First-principles data

Within PBEsol, Ni$_{2}$Cu$_{5}$(001) surface in No. 12 (film 14.9 angstroms in thickness) is found to have a work function of 4.78 eV. A nanosheet of WMoTe$_{4}$ in No. 31 (number of layers: 1) was studied in r²SCAN+rVV10, where its work function equals 4.67 eV. The (110) surface of Li2PdIn in F-43m (6.7 Å film) was studied in LDA, where its work function equals 3.72 eV. AgNiIn(100) surface in No. 107 (film 6.3 angstroms in thickness) was studied in PBEsol, where its work function equals 4.34 eV. A (001) film of Cu2Sb (about 12 Å thick, with Sn for the outermost Sb) was studied in optB88-vdW, where its work function equals 4.38 eV. Within LDA, CaC2-type lanthanum dicarbide(001) surface (film 19.6 angstroms in thickness) is found to have a work function of 4.37 eV. A neutral Ga vacancy (next to 1 Ga and 3 S) in a sheet of Ga2SeS (36-atom cell) was studied in PBEsol (remark: doubtful), where its work function equals 5.62 eV. The (10-10) surface of NiAs-type ZrTe in P63/mmc (9.6 Å film) was studied in PBEsol, where its work function equals 3.71 eV. Within PBEsol, MoMn(010) surface in No. 65 (film 4.2 angstroms in thickness) is found to have a work function of 4.64 eV. Within r2SCAN, Nb$_{3}$V(100) surface in No. 51 (film 8.0 angstroms in thickness) is found to have a work function of 3.55 eV. AuCdSn$_{8}$(010) surface in No. 21 (film 17.7 angstroms in thickness) was studied in LDA, where its work function equals 4.18 eV. The (11-20) surface of CuZnS2 in P3m1 (3.7 Å film) was studied in PBEsol, where its work function equals 5.83 eV. Within PW91, Ag$_{2}$In$_{3}$(10$\bar{1}$0) surface in No. 164 (film 4.1 angstroms in thickness) is found to have a work function of 3.63 eV. Ta$_{3}$Ge$_{4}$Si$_{2}$(001) surface in No. 21 (film 20.0 angstroms in thickness) was studied in r2SCAN, where its work function equals 4.37 eV. A (100)-oriented surface of TiAl (titanium aluminide) in No. 129 (film 7.0 angstroms in thickness) was studied in r²SCAN+rVV10, where its work function equals 3.54 eV. A nanosheet of 3R-niobium diselenide in No. 160 (number of layers: 1) was studied in LDA, where its work function equals 5.77 eV. In experiments on NbSe2 (P63/mmc), the work function is 5.9 eV. Within r2SCAN, the (100) surface of TiGeSi in Fdd2 (6.2 Å film) is found to have a work function of 4.06 eV. The (11-20) surface of Li2Ag in R3m (7.4 Å film) was studied in PBEsol, where its work function equals 2.87 eV. Within PBEsol, a (10$\bar{1}$0)-cut slab of AlCu (parent-cubic {211} orientation, thickness of about 7 Å, with replacement of the outermost copper by silver) is found to have a work function of 4.37 eV. Within PBE, a sheet of SnSiSTe3 (remark: doubtful) is found to have a work function of 4.95 eV. Within vdW-DF2, the (111) surface of LaBi3 in Pm-3m (8.7 Å film) is found to have a work function of 3.98 eV. A neutral zirconium vacancy in a sheet of HfZrTiSe$_{6}$ (36-atom simulation cell) was studied in revPBE, where its work function equals 5.75 eV. Within PBE+D3(BJ), a sheet of ScPd5I2 in I4/mmm (2 layers) is found to have a work function of 4.47 eV. Within PBE, a (010) film of NbMn (about 11 Å thick ({110} on the underlying cubic axes), with Ti for the outermost Mn) is found to have a work function of 4.64 eV. The (11-20) surface of RuIr in R-3m (5.4 Å film) was studied in PBEsol, where its work function equals 4.88 eV. A nanosheet of TiPI in No. 156 (3 layers thick) was studied in PBE+D3(BJ) (remark: doubtful), where its work function equals 3.68 eV. Within PBEsol, the (0001) surface of α-Ti in P63/mmc (4.6 Å film) is found to have a work function of 4.32 eV. In experiments on it, the work function is 4.45 eV ((0001) face). Within HSE06, a (001)-cut slab of YS (yttrium monosulfide) (about 11 Å thick, with gadolinium in place of the outermost yttrium) (remark: doubtful: this k-mesh is coarse for a metal) is found to have a work function of 1.92 eV. Within PBE, marcasite-type ruthenium diantimonide(100) surface in No. 58 (film 12.0 angstroms in thickness) is found to have a work function of 4.53 eV. Within PBEsol, Fe$_{5}$Co$_{2}$Ni$_{3}$(110) surface in No. 10 (film 6.4 angstroms in thickness) is found to have a work function of 4.57 eV. A (010)-oriented surface of TiSi (titanium monosilicide) in No. 65 (film 4.1 angstroms in thickness) was studied in PBE, where its work function equals 3.62 eV. A sheet of ZrTiAs2Br2 in P2/m (1 layer) was studied in optB86b-vdW, where its work function equals 5.04 eV.